Calculated properties

At the r2SCAN+rVV10 and r2SCAN level, Ag2Al2Te3S (C2) shows a square of the largest thickness-shear coupling factor k of 2.1 %, a maximum e_31,f of a clamped film of 0.25 C/m² and a maximum energy harvesting figure of merit of 0.8 GPa.

According to r²SCAN, InNbS2 (P-6m2) has an energy below which phonons contribute half of the electrical resistivity at 77 K of 4.4 meV.

At the r²SCAN level, niobium(II) sulfide (NbS) (P-6m2, No. 187) shows a dω/dP of the highest-frequency phonon of 4.2 cm-1/GPa, a Grüneisen parameter γ_i of the highest-wavenumber mode of 2.12, a minimum phonon Gruneisen parameter with a low-frequency cutoff of 50 cm-1 of 1.6 and a bulk modulus of 187 GPa.

According to r²SCAN, D022 TaAl3 (I4/mmm) has a ħω_max of 50 meV.

At the r²SCAN level, double perovskite Ca2GaNbO6 (at 600 kelvin) shows a lattice thermal conductivity κ_L of 3.2 W/(m·K), a lattice thermal conductivity κ_l in the absence of isotopic disorder of 3.2 W/(m·K), a phonon thermal conductivity κ_ph in grains of size 100 nm of 2.9 W/(m·K), a lattice thermal diffusivity α_L of 0.96 mm²/s, a constant-volume volumetric heat capacity ρc_v of 3.37 MJ/(m³ K) and an anharmonic phonon line width in % of frequency (heat-capacity-weighted average) of 5.4.

At the r2SCAN+rVV10 and r2SCAN level, W2Se3S (P-6m2) shows an average energy of the polar longitudinal-optic modes of 32 meV.

At the r2SCAN+U and HSE06 level, B2FeInO6 (R-3, No. 148) shows a highest longitudinal-optic (LO) polar mode frequency of 1391 cm^-1.

At the r²SCAN level, tetragonal praseodymium vanadate (I41/amd, No. 141) shows a Pr-projected mean phonon frequency of 144 cm^-1, a V-projected mean phonon frequency of 429 cm^-1 and an O-projected mean phonon frequency of 423 cm^-1.

At the r²SCAN level, Na2TiSi4O11·2H2O (P4212, No. 90) shows a square root of the c-axis mean-square displacement (MSD) of Na at 298 K of 0.124 Å, an rms thermal displacement of Na atoms normal to the c axis at 298 K of 0.133 Å, a square root of the c-axis mean-square displacement (MSD) of Ti at 298 K of 0.099 Å, an rms thermal displacement of Ti atoms normal to the c axis at 298 K of 0.072 Å, a square root of the c-axis mean-square displacement (MSD) of H at 298 K of 0.204 Å and an rms thermal displacement of H atoms normal to the c axis at 298 K of 0.208 Å.

At the r2SCAN+rVV10 level, indium monoiodide (InI) (Cmcm, No. 63) shows a mean onsite force constant of the indium atoms of 21 N/m and a mean onsite force constant of the iodine atoms of 30 N/m.

At the HSE06 with spin–orbit coupling level, CB electrons in C3H11AlOSi (C2/c, No. 15) shows a maximum power factor per unit relaxation time (PF/τ) at 300 K of 4.8 ×10¹⁰ W/(m K² s), a maximum power factor per unit relaxation time (PF/τ) at 600 K of 10 ×10¹⁰ W/(m K² s) and a maximum power factor per unit relaxation time (PF/τ) at 900 K of 13 ×10¹⁰ W/(m K² s).

According to r2SCAN and r2SCAN+rVV10, SrCu2SnSe4 (I222) (remark: has imaginary modes) has an optical dielectric constant of 8.03, an optical refractive index of 2.83, a birefringence δ of 0.413, a below-gap reflectance of 0.229, an electronic polarizability volume of 33.4 Å³ per formula unit and a highest longitudinal-optic (LO) polar mode frequency of 272 cm^-1.

At the r²SCAN level, B19 IrMo (at 600 kelvin) shows a median phonon group velocity (heat-carrying modes, κ_max direction) of 1.7 km/s and a median heat-carrier lifetime in the most thermally conductive direction of 9.0 ps.

According to HSE, Fe3LaO9Sr2 (P-3m1, No. 164) has an optical dielectric constant of 14.6, an optical refractive index of 3.82, a birefringence δ of 0.990, a below-gap reflectance of 0.342 and an electronic polarizability volume of 34.1 Å³ per formula unit.

At the HSE level, Ag2SbBS4 (Pmn21) shows an optical dielectric constant of 8.06, an optical refractive index of 2.84, a birefringence δ of 0.675, a below-gap reflectance of 0.229 and an electronic polarizability volume of 27.4 Å³ per formula unit.

According to r²SCAN, Ge2ON2 (Imm2) (remark: without LO-TO splitting) has a maximum zone-center phonon frequency (no LO-TO splitting) of 907 cm^-1.

According to r2SCAN and HSE06, Cl18HLi6Zr6 (P1, No. 1) (remark: signs depend on the cell's orientation) has a piezoelectric stress coefficient e31 of 0.01 C/m², a piezoelectric stress coefficient e32 of -0.01 C/m², a piezoelectric stress coefficient e33 of -0.02 C/m², a piezoelectric stress coefficient e34 of 0.03 C/m², a piezoelectric stress coefficient e35 of -0.04 C/m² and a piezoelectric stress coefficient e36 of -0.07 C/m².

At the HSE06 with spin–orbit coupling level, hole carriers in chopinite magnesium orthophosphate (P21/c, No. 14) (remark: The holes are so heavy that they may hop rather than move in bands, which the calculation assumes) shows a maximum power factor per unit relaxation time (PF/τ) at 300 K of 15 ×10¹⁰ W/(m K² s), a maximum power factor per unit relaxation time (PF/τ) at 600 K of 18 ×10¹⁰ W/(m K² s) and a maximum power factor per unit relaxation time (PF/τ) at 900 K of 18 ×10¹⁰ W/(m K² s).

At the r2SCAN+rVV10 level, SrYScTe4 (P2/m) (at 600 K) shows a third-order force as a percentage of the second-order force for classical thermal displacements of 27, a percent of heat-carrying phonon scattering due to four-phonon processes of 11 and a tunnelling contribution as a percentage of thermal conductivity of 10.

At the r2SCAN+rVV10 level, Cs2Mg(SCN)4·2H2O (C2/c, No. 15) shows a vibrational contribution to the free energy at 50 K of 122 meV/atom, a vibrational contribution to the free energy at 100 K of 119 meV/atom, a vibrational contribution to the free energy at 200 K of 104 meV/atom, a vibrational contribution to the free energy at 298 K of 83 meV/atom, a vibrational contribution to the free energy at 600 K of -16 meV/atom and a vibrational contribution to the free energy at 1000 K of -196 meV/atom.

According to r²SCAN, InNaS2 (R-3m, No. 166) has a frequency of the strongest IR mode of 184 cm^-1, a maximum IR mode intensity of 1130 km/mol, a sum of IR intensities of 1474 km/mol and a highest longitudinal-optic (LO) polar mode frequency of 316 cm^-1.

At the r2SCAN with spin–orbit coupling level, CB electrons in alpha-distrontium divanadate (P-1, No. 2) (remark: The electrons are so heavy that they may hop rather than move in bands, which the calculation assumes) shows an absolute Seebeck coefficient S(T = 600 K) at doping level N = 1e+18 cm⁻³ of -780 μV K⁻¹, an absolute Seebeck coefficient S(T = 600 K) at doping level N = 1e+19 cm⁻³ of -581 μV K⁻¹, an absolute Seebeck coefficient S(T = 600 K) at doping level N = 1e+20 cm⁻³ of -383 μV K⁻¹ and an absolute Seebeck coefficient S(T = 600 K) at doping level N = 1e+21 cm⁻³ of -185 μV K⁻¹.

At the r²SCAN level, BaIn4 (I4/mmm, No. 139) shows a vibrational contribution to the free energy at 50 K of 14 meV/atom, a vibrational contribution to the free energy at 100 K of 5 meV/atom, a vibrational contribution to the free energy at 200 K of -29 meV/atom, a vibrational contribution to the free energy at 298 K of -74 meV/atom, a vibrational contribution to the free energy at 600 K of -259 meV/atom and a vibrational contribution to the free energy at 1000 K of -565 meV/atom.

According to r²SCAN, N2OSr3Zn (P4/mmm, No. 123) has a static dielectric constant of 17.4.

According to r2SCAN and r2SCAN+rVV10, K2S5 (P212121) has an optical dielectric constant of 4.21, a lattice contribution to the static dielectric constant of 2.68, an optical refractive index of 2.05, a birefringence δ of 0.133, a below-gap reflectance of 0.119 and an electronic polarizability volume of 22.0 Å³ per formula unit.

According to r2SCAN+rVV10, orthorhombic silicon monophosphide (at 600 kelvin) has an a-axis lattice thermal conductivity of a single 100 nm grain of 21 W/(m·K), an intragrain lattice thermal conductivity along b for a grain size of 100 nm of 5.4 W/(m·K) and a lattice thermal conductivity along the c axis within a single 100 nm grain of 0.66 W/(m·K).

According to r²SCAN, Ca2O8Ru3 (C2/m, No. 12) has a Ca RMS displacement per axis at 0 K of 0.047 Å, a Ru RMS displacement per axis at 0 K of 0.033 Å and an O RMS displacement per axis at 0 K of 0.055 Å.

According to r²SCAN, monoclinic β-molybdic anhydride (at 600 kelvin) has a third-order force as a percentage of the second-order force for classical thermal displacements of 20, a percent of heat-carrying phonon scattering due to four-phonon processes of 21 and a tunnelling contribution as a percentage of thermal conductivity of 26.

According to HSE06 with spin–orbit coupling, electrons in K3VO2(SO4)2 (P21) (remark: The electrons are so heavy that they may hop rather than move in bands, which the calculation assumes) has an absolute Seebeck coefficient S(T = 300 K) at doping level N = 1e+18 cm⁻³ of -788 μV K⁻¹, an absolute Seebeck coefficient S(T = 300 K) at doping level N = 1e+19 cm⁻³ of -590 μV K⁻¹, an absolute Seebeck coefficient S(T = 300 K) at doping level N = 1e+20 cm⁻³ of -391 μV K⁻¹ and an absolute Seebeck coefficient S(T = 300 K) at doping level N = 1e+21 cm⁻³ of -186 μV K⁻¹.

According to r²SCAN, MgS (R3m) has a C11 of 91.2 GPa, a C12 of 49.5 GPa, a C13 of 41.2 GPa, a C33 of 93.4 GPa, a C44 of 19.3 GPa and a C14 of 3.5 GPa.

According to HSE06 with spin–orbit coupling, CB electrons in As2SSe2 (C2/m, No. 12) has an absolute Seebeck coefficient S(T = 900 K) at doping level N = 1e+18 cm⁻³ of -560 μV K⁻¹, an absolute Seebeck coefficient S(T = 900 K) at doping level N = 1e+19 cm⁻³ of -372 μV K⁻¹, an absolute Seebeck coefficient S(T = 900 K) at doping level N = 1e+20 cm⁻³ of -190 μV K⁻¹ and an absolute Seebeck coefficient S(T = 900 K) at doping level N = 1e+21 cm⁻³ of -79 μV K⁻¹.

According to HSE, 21R-carborundum has an optical dielectric constant of 6.45, an optical refractive index of 2.54, a birefringence δ of 0.028, a below-gap reflectance of 0.189 and an electronic polarizability volume of 3.18 Å³ per formula unit. Experimentally, SiC (21-layer polytype, R3m) has a size of the birefringence of 0.0382 (doped, at 584 nm, interference fringes in a prism). Experimentally, SiC (4H, P63mc) has a refractive index of 2.698 (at 498 nm). Experimentally, SiC (phase not stated) has an electronic permittivity of 6.7 (approximate).